DFT results

Compound, Symmetry, System, Method, Result, experiment
GaP (gallium phosphide), "I4mm, #107", -, DFT-LDA, volume 18 A^3/atom, GaP (F-43m): volume 20.24 Å³/atom (diffraction)
HfMo2N2 (hafnium molybdenum nitride), "Immm, #71", -, r2SCAN+rVV10, E_f -0.9 eV per atom, -
Na2LiRhH6 (sodium lithium rhodium hydride), "P-3m1, #164", "(0001) biaxial strain, ε = +1.6%", PET-MAD-S 1.6 (machine-learned potential), volume 12 A^3/atom, -
RbAgS (rubidium silver sulfide), "P-6m2, #187", -, DFT (PBEsol), E_f -0.6 eV per atom, -
Bi4As2Se3O, "Cm, #8", -, HISS, computed direct band gap 0.975 eV; hole effective mass m_h* harmonically averaged over directions 0.287 m₀, -
Na3WO3F3, "R3, #146", -, HSE06 hybrid DFT, computed band gap E_g 6.3 eV, -
Ni-Cu-Ga compound NiCuGa, "Amm2, #38", -, AM05, N(E) within ~0.2 eV of E_F 0.380 states/eV per atom, -
Mg2Zn2S3Te, R3m, +0.75% biaxial strain in the (0001) plane, HSE06 hybrid DFT, computed band gap E_g 1.3 eV, -